1. L10 PtFe, biaxially strained by +1.5% in the (001) plane, cell otherwise fixed: LDA net magnetization 1.57 μB per atom; vs expt.: unstrained PtFe (P4/mmm): net moment = 1.7 μB/atom
2. Ag5FeO4 (Aea2): PBE+U net magnetization 0.00 μB per atom
3. FeRuBi2O6 (R3, no. 146): PBE net magnetization 0.39 μB per atom
4. xifengite (Fe5Si3), biaxial ε_∥ = +2%, (0001) plane: RPBE net magnetization 1.07 μB per atom; vs expt.: unstrained Fe5Si3 (D8_8 (Mn5Si3 type), P63/mcm): saturation moment per atom = 0.606 μB (0 K)
5. La11Co4In9 (Cmmm): PBE net magnetization 0.00 μB per atom
6. MoV2TaS6 (R3, no. 146): PBE (remark: not the ground state) net magnetization 0.31 μB per atom
7. Fe2CoPd (R3m), on the lattice of Fe2CoNi: PBE net magnetization 1.75 μB per atom
8. NiCo4Fe (P3m1, no. 156): r2SCAN net magnetization 1.70 μB per atom